Simulation summary

[PET-OMAD-S (machine-learned potential)] HgCdSnSe2S2 in C2 (remark: without LO-TO splitting): highest zone-center phonon = 327 cm⁻¹
[MACE-MPA-0 (machine-learned potential)] monoclinic Nb2ZrRe in #10: lowest optical phonon at the zone centre (negative if imaginary) = 131.9 cm⁻¹
[DFT-PBEsol] tetragonal GaAl2P3 in #119, (100) plane strained biaxially by -1%: lowest optical phonon at the zone centre (negative if imaginary) = 105.5 cm⁻¹, mean electronic relative permittivity = 9.017, long-wavelength refractive index (mean over directions) = 3.003
[DFT-PBE] tetragonal manganese(II) oxide in #119: volume = 12.9 Å³ per atom; vs observed: MnO (Fm-3m): volume 11.02 Å³/atom (diffraction)
[SevenNet-0 (machine-learned potential)] MoReS4, freestanding sheet, under an in-plane biaxial strain of +2.4%: energy relative to the unstrained cell = 13.84 meV/atom, mean in-plane stress, positive in tension = 2.971 N/m
[PET-OMat-S (machine-learned potential)] monoclinic YScInN3 in #8: shear modulus (Hill average) = 100.9 GPa, Young's modulus (Hill average) = 250.1 GPa, Poisson's ratio (Hill average) = 0.239, longitudinal speed of sound in a polycrystal = 6.936 km/s, transverse speed of sound in a polycrystal = 4.061 km/s, elastic Debye temperature = 568.0 K
[MACE-MPA-0+D3(BJ) (machine-learned potential)] BaSr2Zr3O9 in P4/mmm: lowest optical phonon at the zone centre (negative if imaginary) = -66.40 cm⁻¹
[PBE+rVV10L] orthorhombic TiTaO4 in #65: magnetic moment = 0.11 μB per atom
[LAK] cubic cobalt ferrite in #227, (001) plane strained biaxially by +0.5% (remark: doubtful: the cell isn't fully relaxed): largest spin moment on one atom = 4.159 μB, energy relative to the unstrained cell = -178.4 meV/atom, mean in-plane stress, positive in tension = 1.471 GPa
[PBE+D3(BJ)] orthorhombic lead(II) oxide in #31 (remark: doubtful): lattice constant b = 5.952 Å, lattice constant c = 3.590 Å, mean distance from the Pb site to its 3 nearest neighbours = 2.347 Å
[DFT-PBE] cubic NiAg3 in #221, constrained to the PtAg3 lattice: Poisson's ratio (Hill average) = 0.364, longitudinal speed of sound in a polycrystal = 3.391 km/s, transverse speed of sound in a polycrystal = 1.568 km/s, elastic Debye temperature = 203.6 K
[DFT-PBEsol] cubic NaAg2 in #227, at 2.5 GPa: lattice constant a = 7.746 Å, density = 6.822 g/cm³, mean distance to the nearest neighbour = 2.896 Å, mean distance from the Ag site to its 6 nearest neighbours = 2.739 Å; vs observed: NaAg2 (Fd-3m) at ambient pressure: a = 7.943 Å (powder X-ray diffraction)